Task: estimate the hybrid DFT (HSE06) result for CdAlAsTe in R3m, #160.
Answer: calculated band gap 1.1 eV

Task: estimate the ensemble Monte Carlo (on r2SCAN's valleys corrected by HSE06) result for cristobalite-type BAsO4 in I-4 (bands: hse06, direction: fastest, kelvin: 300, field: 100, length: 50).
Answer: peak electron drift velocity 1.64 10⁷ cm/s, applied field needed to bring electrons to 90% of their highest drift velocity 660 kV/cm, electron drift velocity v_d at E = 100 kV/cm 0.82 10⁷ cm/s, average energy per electron in an electric field of 100 kV/cm 0.057 eV, transient electron drift velocity averaged over the initial 50 nm at 100 kV/cm 0.78 10⁷ cm/s and MC-simulated electron mobility μ_n along the applied field 160 cm²/(V s)

Q: What does r2SCAN+rVV10 give for AgCuMgSnTe4 in I-4, #82?
A: The volumetric mass density is 5.49 g/cm3, the energy relative to the most stable decomposition products is 34 meV/atom and the cohesive energy of the solid is 3.17 eV/atom.

Q: What does vdW-DF-cx give for scheelite-type barium molybdate?
A: The atomic volume is 16 Å^3/atom.
Experimentally, it has a volume of 16.67 Å³/atom (298 K, diffraction).